KNa2 (P63/mmc): calculated and measured properties

Lattice constant c
- calculated, DFT-PBEsol: 12.04 Å
- calculated, DFT-r2SCAN: 12.3 Å
- measured: 12.29 Å (C14)
- measured: 12.3 Å (MgZn2 type (C14))

Volume
- calculated, DFT (LDA): 41.9 Å³/atom
- calculated, PET-OMAD-S (machine-learned potential): 46.68 Å³/atom
- calculated, rev-vdW-DF2: 47.82 Å³/atom
- calculated, DFT-PBEsol: 46.69 Å³/atom
- calculated, DFT-r2SCAN: 49.37 Å³/atom
- measured: 49.76 Å³/atom (diffraction)

Formation energy
- calculated, DFT-r2SCAN: -0.003 eV/atom
- measured: -1.82 kJ/mol, or -0.00629 eV/atom (formation enthalpy, C14 (MgZn2 type))
- measured: -3.01 kJ/mol, or -0.0104 eV/atom (formation enthalpy, C14)
- measured: -3.13 kJ/mol, or -0.0108 eV/atom (formation enthalpy, C14)

Lattice constant a
- calculated, DFT-r2SCAN: 7.456 Å
- calculated, DFT-PBEsol: 7.33 Å
- measured: 7.5 Å (C14 Laves (MgZn2 type))
- measured: 7.48 Å (MgZn2 type (C14))
- measured: 7.49 Å (diffraction)